Computed values

Na₂Si₂O₅ (P4/mmm, #123)
functional: AM05
remark: doubtful: it includes the strain energy of another functional's geometry
formation energy: -2.19 eV/atom
experimental value: Na2Si2O5 (phase not stated): formation enthalpy = -588.55 kcal/mol, or -2.8358 eV/atom (single crystal, 298.15 K, HF solution calorimetry)

GaY₂As₃ (Cmcm, #63), under 6 GPa pressure
functional: MACE-MPA-0 (machine-learned potential)
average volume per atom: 25.4 Å3/atom

KI (Pm-3m), +2.4% biaxial strain in the (110) plane, other dimensions held
functional: DFT (LDA)
electron effective mass: 0.28 m₀
experimental value: unstrained KI (Fm-3m): electron mass = 0.4 m_e (band mass, cyclotron resonance)

NaCl-type SnSe
functional: DFT (LDA)
polycrystalline longitudinal elastic wave velocity vl: 4.076 km/s
transverse elastic wave velocity in the polycrystal: 2.315 km/s
Debye temperature derived from elastic moduli: 257.4 K
experimental value: SnSe (Pnma): transverse speed of sound = 1250 m/s, or 1.25 km/s (ultrasonic pulse echo), Debye temperature = 142 K (single crystal, 300 K, from elastic constants, from sound velocities along b, ultrasonic pulse-echo); SnSe (α, Pnma): longitudinal speed of sound = 2717 m/s

Ba₂InBi (Amm2, #38), [100]–[001] shear strain: +2.4%
functional: DFT (PBE)
DOS near EF (about ±0.2 eV): 0.641 states/eV per atom
mean carrier speed at the Fermi energy: 3.075 10⁵ m/s
energy relative to the unstrained structure: 0.772 meV per atom
shear stress component: 0.246 GPa

WHfSe₂Te₂ (P6̄m2, #187)
functional: rev-vdW-DF2
average volume per atom: 25.0 Å3/atom

PdCo₂Si₆ (P3̄m1, #164)
functional: DFT (LDA)
average volume per atom: 13.2 Å3/atom

SrCaAsCl (Pmmm, #47)
functional: DFT (PBEsol)
calculated bandgap: 0.00 eV

MgSiNSb (P3m1, #156)
functional: RPBE
Hill-averaged shear modulus GH: 29.88 GPa
aggregate Young's modulus Y (VRH): 75.52 GPa
elastic tensor component C11: 127.3 GPa
elastic tensor component C12: 31.81 GPa
elastic tensor component C13: 18.44 GPa

TaRhCu₂ (P4/mmm, #123)
functional: SevenNet-0 (machine-learned potential)
elastic tensor component C11: 198.7 GPa
elastic tensor component C12: 154.8 GPa
elastic tensor component C13: 122.6 GPa
elastic tensor component C33: 203.1 GPa
elastic tensor component C44: 45.27 GPa

Sr₆SiN₂S (P4/mmm, #123)
functional: r²SCAN0
calculated minimum direct energy gap: 1.603 eV

MgCuO₂ (P6̄m2, #187)
functional: DFT (PBEsol)
average volume per atom: 10.8 Å3/atom

In3AsSb2 (I4/mmm), -4.5% biaxial strain in the (001) plane
functional: DFT (PBEsol)
remark: doubtful: the k-mesh, or the interpolation on it, may be too coarse
DOS near EF (about ±0.2 eV): 0.562 states/eV per atom

HgZnSSe (R3m, #160), +2% isotropic strain within the (0001) plane
functional: r²SCAN+D3(BJ)-ATM
calculated bandgap: 0.29 eV

MnB₄ (Pnnm, #58), ferromagnetic
functional: revPBE
net magnetic moment μ: 0.12 μB/atom

MgBiSbSe₄ (C2/m, #12), +1% axial strain in the [100] direction
functional: MACE-MPA-0+D3(BJ) (machine-learned potential)
average volume per atom: 26.2 Å3/atom

PtTe₂, sheet
functional: DFT (PBE)
average in-plane Young's modulus of the sheet: 58.97 N/m

Ba₂ZrTiO₆ (P4mm, #99), -2.4% isotropic strain within the (001) plane
functional: DFT (PBE)
remark: doubtful
hole effective mass mh* harmonically averaged over directions: 1.354 m₀

NbN (P6̄2m, #189)
functional: PW91
formation energy: -1.43 eV/atom
experimental value: NbN (ε, hexagonal, P63/mmc): formation enthalpy = -234 kJ/mol

ErNi₄Ag (F4̄3m, #216)
functional: DFT (PBEsol)
a-axis lattice constant: 6.854 Å
ρ: 10.52 g/cc
mean NN distance: 2.556 Å
smallest first-neighbour distance of silver: 2.840 Å
longest Ag bond length in the first coordination shell: 2.968 Å

fcc Ta
functional: EAM (force field)
average volume per atom: 18.3 Å3/atom
experimental value: Ta (P-421m): volume = 18.41 Å³/atom (diffraction)

AgNO₃ (R3m, #160)
functional: WC
electron effective mass: 0.80 m₀

SiC (P6̄m2, #187)
functional: revPBE+D3(BJ)
remark: doubtful: it includes the strain energy of another functional's geometry
formation energy: 0.88 eV/atom
experimental value: SiC (β, cubic, F-43m): formation enthalpy = -65.3 kJ/mol (298 K)

GaAlB₂N₄ (Amm2, #38), +2% axial strain in the [100] direction
functional: DFT (PBEsol)
hole effective mass mh* harmonically averaged over directions: 0.650 m₀
energy relative to the unstrained structure: 4.545 meV per atom
uniaxial stress (+ tensile, − compressive): 9.017 GPa

Si7C4Ge3 (R3m), at 1.5 GPa
functional: rSCAN
calculated bandgap: 0.00 eV

ordered Cd₀.₅Zn₀.₅Se (P3m1, #156)
functional: hybrid DFT (HSE06)
calculated bandgap: 1.73 eV
experimental value: Cd0.5Zn0.5Se (alloy, F-43m): band gap = 2.1 eV (experimental value quoted from Adachi's 2009 compilation)

ordered Sn₀.₅Ge₀.₅S, sheet, uniaxial strain of +1.5% in the sheet plane, transverse to the shortest primitive vector
functional: HSE06@PBE
calculated minimum direct energy gap: 2.096 eV

HfPtSi₂ (Pmc2₁, #26)
functional: TPSS
DOS near EF (about ±0.2 eV): 0.480 states/eV per atom

PbCd₃Te₄ (R3m, #160)
functional: DFT (PBE)
a-axis lattice constant: 4.708 Å
c: 48.87 Å
ρ: 5.601 g/cc
mean NN distance: 2.903 Å

RhCu (Pm-3m), at 12 GPa
functional: TPSS
remark: doubtful: it includes the strain energy of another functional's geometry
enthalpy relative to the Cmmm phase: -13.84 meV per atom

ordered Cs₀.₅Rb₀.₅I (P4/mmm, #123)
functional: SevenNet-l3i5+D3(BJ) (machine-learned potential)
Hill-averaged shear modulus GH: 6.94 GPa
aggregate Young's modulus Y (VRH): 17.81 GPa
elastic tensor component C11: 22.65 GPa
elastic tensor component C12: 9.90 GPa
elastic tensor component C13: 8.43 GPa
elastic tensor component C33: 24.43 GPa

Fe₂GaP (P2₁, #4)
functional: MACE-MPA-0 (machine-learned potential)
average volume per atom: 11.6 Å3/atom